{"formula": "suolunite (Ca2Si2O5(OH)2·H2O)", "xc": "r2SCAN", "V/N [Å^3/atom]": 10, "experiment": "volume 10.29 Å³/atom (diffraction)"}
{"formula": "PbFCl-type CaBrF", "sg": "P4/nmm", "xc": "HSE06", "theoretical band-gap energy [eV]": 6.5}
{"formula": "Pb3Zr2TiO9", "sg": "P3m1", "xc": "r2SCAN", "incompressibility [GPa]": 129}
{"formula": "Ca3Bi2Te6", "sg": "R-3m", "xc": "r2SCAN", "total magnetic moment per atom [Bohr magnetons per atom]": 0.0}